[DFT (r2SCAN)] Ni5Co (F-43m): volume = 11.1 Å³ per atom
[DFT (r2SCAN)] Ti2BC (Pmma): volume = 10.6 Å³ per atom
[r2SCAN+rVV10] Zn3CoTe5 (Pmma): volume = 26.1 Å³ per atom
[DFT (r2SCAN)] Sc4B (Cmcm): volume = 20.7 Å³ per atom
[DFT (r2SCAN)] CrScBa2N4 (Pca2_1): volume = 17.0 Å³ per atom
[DFT (r2SCAN)] Cu3GdO3 (P2/c): volume = 13.9 Å³ per atom
[DFT (r2SCAN)] SrCa3Fe4Sn12 (Pm-3n): volume = 23.4 Å³ per atom
[r2SCAN+rVV10] Ga3Cd2P3Se2 (P2_1): volume = 23.0 Å³ per atom
[r2SCAN+rVV10] Pd3Ru2Sb5 (Pnma): volume = 19.2 Å³ per atom
[DFT (r2SCAN)] GaMnB (P2/c): volume = 11.7 Å³ per atom
[DFT (r2SCAN)] YO2 (I4/mmm): volume = 12.8 Å³ per atom; vs measured: YO2 (P21/c): volume = 17.16 Å³/atom (diffraction)
[DFT (r2SCAN)] Cu4Ti3S6 (P21/m): volume = 16.1 Å³ per atom
[DFT (r2SCAN)] Be2ZnNa2O4 (Cm): volume = 12.5 Å³ per atom
[DFT (r2SCAN)] CdRb2OF2 (Immm): volume = 20.1 Å³ per atom
[r2SCAN+U] YCo(BO3)2 (P2/c): volume = 10.4 Å³ per atom
[r2SCAN+rVV10] Tc2OBr2Cl4 (C2/m): volume = 22.7 Å³ per atom
[r2SCAN+U] MnCo2O3 (Cmc2_1): volume = 12.4 Å³ per atom
[r2SCAN+rVV10] Fe7Ge (Fm-3m): volume = 12.0 Å³ per atom
[DFT (r2SCAN)] hexagonal α-Al2S3: volume = 21.9 Å³ per atom
[r2SCAN+rVV10] TlSbTe2 (R-3m): volume = 33.1 Å³ per atom
[r2SCAN+rVV10] GaBeSiP3 (P1): volume = 17.7 Å³ per atom
[DFT (r2SCAN)] Mn5VC2 (P2_1/m): volume = 10.5 Å³ per atom
[DFT (r2SCAN)] Ba2Nb2O5 (I4/mmm): volume = 15.2 Å³ per atom
[r2SCAN+rVV10] Hf3O7 (P2_1/c): volume = 10.5 Å³ per atom
[optB86b-vdW] Bi2Sr4Te (I-42d): volume = 36.0 Å³ per atom
[DFT (r2SCAN)] YBa3N3 (R3m): volume = 24.5 Å³ per atom
[r2SCAN+U] IrNi3O5 (P-1): volume = 10.2 Å³ per atom
[r2SCAN+rVV10] TaAuSbS5 (P-1): volume = 26.5 Å³ per atom
[DFT (r2SCAN)] MnPr2TlTe5 (C2/m): volume = 36.7 Å³ per atom
[DFT (r2SCAN)] CsK6NaGe4Si4 (Pbca): volume = 32.9 Å³ per atom
[DFT (r2SCAN)] Ni2TcB2 (C2/m): volume = 9.2 Å³ per atom
[DFT (r2SCAN)] Mn3Co4Al (Im-3m): volume = 11.4 Å³ per atom